WCrN2 (P-3m1) by PBE → total magnetic moment per atom 0.0 μB per atom
NiBr2 (R-3m), at 3 GPa by rev-vdW-DF2 → total magnetic moment per atom 0.7 μB per atom
Mn6Pb5Y3 (Immm) by PBE → total magnetic moment per atom 1.1 μB per atom
ordered VNiSn0.25Si0.75 (P-43m), uniaxially strained by -2.4% along [111] by LDA → total magnetic moment per atom 0.3 μB per atom
Lu3O16ScV4 (C222) by PBE+U → total magnetic moment per atom 0.0 μB per atom
PtS4V (C2/m), at the lattice parameters of VPtSe4 by optB88-vdW → total magnetic moment per atom 0.2 μB per atom
Co3Fe3Ni4 (P4mm), +2% [001] uniaxial strain, lateral dimensions fixed by PBE → total magnetic moment per atom 1.6 μB per atom; vs experimental value: unstrained Co3Fe3Ni4 (alloy, Fm-3m): saturation moment per atom = 1.459 μB (saturation magnetisation from 60-300 K extrapolated to 0 K)
CrFeN2 (P-4m2), on the lattice of VFeN2 by PBEsol → total magnetic moment per atom 0.4 μB per atom